With r2SCANh, we obtain for Cs2NbOCl5 (space group I4mm) an enthalpy of formation of -2.2 eV atom⁻¹.
Calculations on orthorhombic BiCuSBr₂ (space group Cmcm) with optB86b-vdW yield a total magnetic moment per atom of 0.0 μ_B/atom.
Calculations on tetragonal BaScF₅ (space group P4/nmm) with r2SCAN+rVV10 yield a calculated minimum direct energy gap of 5.96 eV.
Calculations on trigonal K₈LaCo (space group P-3m1) with r2SCAN meta-GGA yield an average volume per atom of 60 A^3/atom.
With r2SCAN meta-GGA, we obtain for orthorhombic GdSnGe (space group Cmcm) an elastic shear modulus of 43 GPa and a modulus of elasticity of 107 GPa.
In the lab, BaGeO3 (hexagonal) shows a density of 4.73 g/cm³. With r2SCAN meta-GGA, we obtain for cubic perovskite BaGeO₃ a calculated density of 7.13 g/cm3 and a cohesive energy (E_coh) of 5.19 eV atom⁻¹.
With HSE06 hybrid DFT, we obtain for trigonal K₂Cr₂HAsO₁₀ (space group P3₁) a calculated Eg of 4.4 eV.
Calculations on monoclinic NbVO₃(OH) (space group P2₁) with r2SCAN+rVV10 yield a highest magnetic moment on any atom of 1.91 Bohr magnetons, a saturation magnetisation μ_0M_s of 0.00 T and an energy by which FM order is favored over the best competing order of -1.2 meV per magnetic atom.
Calculations on KCoPt3O8 (space group R-3m) with r2SCAN meta-GGA yield an elastic shear modulus of 30 GPa and a modulus of elasticity of 76 GPa.
With r2SCAN meta-GGA, we obtain for monoclinic Sr₂Mn₂BiAs₃ (space group Pm) an average volume per atom of 25 A^3/atom.
Calculations on orthorhombic SrCaCdP₂ (space group Cmc2₁) with HSEsol yield an enthalpy of formation of -1.1 eV atom⁻¹.
Calculations on RbVF3 (space group Pm-3m) (double counting: following, kelvin: 600) with PBEsol+DMFT at 600 K, paramagnetic yield a charge gap of the paramagnetic DMFT solution of 4.9 eV, a largest persistent on-site moment along one axis in the paramagnetic DMFT solution of 3.0 Bohr magnetons and a largest instantaneous local magnetic moment along one axis from DMFT of 3.01 Bohr magnetons.
Calculations on monoclinic Sr₂ZrCl₈ (space group P2₁/c) with r2SCAN+rVV10 yield an enthalpy of formation of -2.5 eV atom⁻¹.
With r2SCAN+rVV10, we obtain for K2HfF6 (space group Cmcm) a total magnetic moment per atom of 0.0 μ_B/atom.
With GGA-PBE, we obtain for TmCrO4 (space group I41/amd) (remark: 4f moments left out) a total magnetic moment per atom of 0.2 μ_B/atom.
Calculations on Mo2NiRuP2 (space group P-62m) with the learned potential PET-OMATPES, at its own relaxed structure and not DFT's yield an equilibrium volume predicted by a machine-learned interatomic potential of 12.86 A^3/atom, a formation energy ΔEf with structures relaxed and evaluated by a machine-learned interatomic potential of -0.539 eV atom⁻¹ and an energy relative to competing phases from a machine-learning potential at its own optimized geometries of 19 meV/atom.
With a learned potential, on a structure that the potential relaxed and DFT didn't, we obtain for cubic LiIr₂Bi (space group Fm-3m) a mean atomic volume of the structure optimised with a machine-learned potential and not with DFT of 15.44 A^3/atom, an energy of formation ΔEf from a machine-learned interatomic potential at the geometry optimized with that potential rather than DFT of 0.179 eV atom⁻¹ and a MLIP energy above competing phases (MLIP-relaxed structure, no DFT relaxation) of 397 meV/atom.
Calculations on triclinic Fe₄As₃P₂S₃ (space group P1) with r2SCAN meta-GGA yield a calculated density of 5.97 g/cm3, a decomposition energy ΔEd (compound minus competing phases) of 58 meV/atom and a cohesive energy (E_coh) of 3.90 eV atom⁻¹.
With GGA-PBE, we obtain for orthorhombic LuSCl (space group Pmmn) a calculated Eg of 2.9 eV.
Calculations on orthorhombic CsInSnCl₆ (space group Pna2₁) with HSEsol yield an average volume per atom of 35 A^3/atom.
Calculations on orthorhombic VTcI₆ (space group Fdd2) with r2SCAN+rVV10 yield a total magnetic moment per atom of 0.0 μ_B/atom.
Calculations on orthorhombic BaLaS₂Cl (space group Pnma) with r2SCAN+rVV10 yield a total magnetic moment per atom of 0.0 μ_B/atom.
With r2SCAN+U, we obtain for tetragonal Mn₂MoO₅ (space group I4₁/amd) a total magnetic moment per atom of 0.0 μ_B/atom.
Calculations on cubic CsRbTc₂I₆ (space group Fm-3m) with r2SCAN meta-GGA yield a calculated density of 4.76 g/cm3, a decomposition energy ΔEd (compound minus competing phases) of 233 meV/atom and a cohesive energy (E_coh) of 2.79 eV atom⁻¹.
With r2SCAN meta-GGA, we obtain for K2AgCuF6 (space group P4/mmm) (remark: the magnetic order is undecided) a total magnetic moment per atom of 0.1 μ_B/atom.
Experimentally, MnTe (P63/mmc) has a volume of 24.89 Å³/atom (diffraction). Calculations on wurtzite MnTe with r2SCAN+rVV10 yield an average volume per atom of 31 A^3/atom.
With r2SCAN meta-GGA, we obtain for tetragonal HoCu₂Au₄ (space group I4/mmm) a calculated density of 14.70 g/cm3, a decomposition energy ΔEd (compound minus competing phases) of 59 meV/atom and a density of states at the Fermi energy of 0.46 per eV per atom.
Calculations on anticotunnite Li₂S with GGA-PBE yield an elastic shear modulus of 20 GPa and a modulus of elasticity of 52 GPa.
With r2SCAN meta-GGA, we obtain for tetragonal Li₄MnCl₆F (space group I-4m2) a highest magnetic moment on any atom of 3.66 Bohr magnetons, a saturation magnetisation μ_0M_s of 0.18 T and an energy by which FM order is favored over the best competing order of 5 meV per magnetic atom.
With r2SCAN meta-GGA, we obtain for cubic Sr₂FeH₆ (space group Fm-3m) (gap: G0W0, wavelength: 589, thickness: 500) a calculated Kane energy EP of the lowest direct interband transition of 0.00 eV.
With r2SCAN+U, we obtain for FeHF3(HF2) (space group Cc) a total magnetic moment per atom of 0.0 μ_B/atom.
Calculations on orthorhombic Rb₂Pt₃Te₄ (space group Fmmm) with r2SCAN+rVV10 yield a calculated density of 7.55 g/cm3 and a cohesive energy (E_coh) of 4.00 eV atom⁻¹.